DFT results

PBE0 gives A15 Ti3Ir (space group Pm-3n) a total magnetic moment per atom of 0.0 μ_B/atom.
rev-vdW-DF2 predicts that phase II CsNO<sub>3</sub> has an a-axis lattice constant of 10.836 Å and a cell parameter along the c axis of 7.685 Å. When it is measured, a = 10.902, c = 7.74 Å (diffraction).
PBE+U gives Ta<sub>2</sub>NiBa<sub>3</sub>O<sub>9</sub> (space group P-3m1, No. 164) an ε<sub>∞</sub> of 4.83.
r2SCAN0 gives tetragonal K2ZnSn2Se6 (space group P4/ncc) an a-axis lattice constant of 8.278 Å and a cell parameter along the c axis of 19.640 Å. Measurements on it find a = 8.151, c = 19.57 Å (293 K, diffraction).